Computed values

Formula	Space group	Case	Functional	Result	expt.
Ta$_{2}$WMo$_{2}$	I4mm	-1.5% equibiaxial strain in (001)	PET-OMat-S (machine-learned potential)	mean atomic volume 16.4 Å^3/atom	-
BaAl2Si2	Pnma	-0.75% biaxial strain in the (001) plane	PBE	density of states within about 0.4 eV of the Fermi energy 0.134 states/eV per atom	-
Fe$_{3}$Co$_{2}$Ni	P$\bar{3}$m1	in the unit cell of Fe$_{3}$Co$_{2}$Pd	PBEsol	average distance from each atom to its closest neighbor 2.478 Å; mean distance between the nickel site and the 14 closest atoms 2.657 Å	-
indium metal	P6$_{3}$/mmc	-	LDA	mean atomic volume 24.8 Å^3/atom	In (I4/mmm): volume 26.02 Å³/atom (diffraction)